DFT results

NbWS₄, free-standing 2D crystal, +1% in-plane biaxial strain by PET-MAD-S 1.6 (machine-learned potential) => energy relative to the unstrained structure 2.775 meV per atom, average in-plane stress (tensile positive) 1.415 N/m
HfZr3O8 in Pmm2, -0.8% uniaxial strain along [010] by HSE06@PBE => theoretical VBM–CBM gap 6.18 eV
Ba₂PbTiO₆ in Pmm2, uniaxially strained by -3.6% along [100] by DFT-r2SCAN => effective mass of electrons 0.27 m_0
EuCa₂InN₃ in Cmcm by PBE+U => magnetic moment per atom 1.00 μB/atom
Ca₂InVO₆ in C2/m by PBE+U => lattice parameter a 9.538 angstrom, b-axis lattice constant 5.587 angstrom, unit cell dimension c 5.576 angstrom, cell angle beta (conventional cell) 124.4 degrees
LiCl in Fm-3m, 3 GPa by HSE06@PBE => theoretical direct gap E_g,dir 8.495 eV [observed: LiCl (Fm-3m) at ambient pressure: band gap = 9.5 eV (approximate, exciton absorption not clearly separated, optical absorption)]
Cd₄SSeTe₂ in P3m1, 10% unlike-species pairs, P3m1 ordering by Stillinger-Weber (force field) => V/N 29.9 Å³/atom
Zr₂N₂O in P2₁/m, initial structure: P21/m by HSE06+D3(BJ)-ATM => theoretical direct gap E_g,dir 2.528 eV
NiCu₂Al in Cmmm by PET-OMat-S (machine-learned potential) => V/N 12.1 Å³/atom
NbSe₂, free-standing 2D crystal, -1.5% in-plane biaxial strain by GFN1-xTB (tight binding) => frequency of the lowest Γ-point optical mode (negative values denote imaginary frequencies) 112.1 cm^-1
rutile SnO₂, uniaxially strained by -0.8% along [001] by rigid-ion Morse (force field) => V/N 11.9 Å³/atom [observed: unstrained SnO2 (P42/mnm): volume = 11.92 Å³/atom (diffraction)]
CsPbBr₂Cl in P4/mmm, +0.8% equibiaxial strain in (100) by DFT-r2SCAN => orientationally averaged effective hole mass (harmonic average) 0.196 m_0, energy relative to the unstrained structure 0.758 meV per atom, mean biaxial stress (tension positive) 0.451 GPa
SnCuO2 in P4mm by DFT (LDA) => V/N 14.4 Å³/atom
H₄NF in P6₃mc by DFT (LDA) (remark: doubtful) => orientationally averaged effective hole mass (harmonic average) 5.115 m_0
In₃PAs₂ in Pmm2, +2% biaxial strain in (001), no Poisson relaxation by DFT-PBEsol => frequency of the lowest Γ-point optical mode (negative values denote imaginary frequencies) 41.99 cm^-1
La2Pt3Pd3 in P-4m2 by PET-OMAD-S (machine-learned potential) => G_H 91.05 GPa, Young's modulus (Voigt–Reuss–Hill average) 224.3 GPa, elastic stiffness c11 205.6 GPa, elastic stiffness c12 106.5 GPa, elastic stiffness c13 105.3 GPa, elastic stiffness c33 208.9 GPa
LiRhAl₂ in Fm-3m by DFT-PBEsol => theoretical VBM–CBM gap 0.00 eV
cubic RbCdF3 in Pm-3m by LDA+U => V/N 16.4 Å³/atom
TiO2 in P42/nmc, on the lattice of ZrO2 by PW91 => theoretical VBM–CBM gap 1.74 eV [observed: unstrained TiO2 (phase not stated): band gap = 3.0 eV (bulk)]
LiCd₃ in Pm-3m by PET-OMat-S (machine-learned potential) => ΔH_f -0.18 eV per atom
MnZn₂S₃ in I-4m2 by DFT-PBEsol => ΔH_f -0.73 eV per atom
NbOTe in Cmmm by DFT-PBE => ΔH_f -1.22 eV per atom
WO₃ in Cmcm by r2SCAN+rVV10 (remark: doubtful: it includes the strain energy of another functional's geometry) => ΔH_f -2.32 eV per atom [observed: WO3 (monoclinic, P21/c): formation enthalpy = -842.7 kJ/mol (298 K)]
fcc Pt by WC => B_0 276 GPa [observed: bulk modulus = 278.3 GPa (300 K)]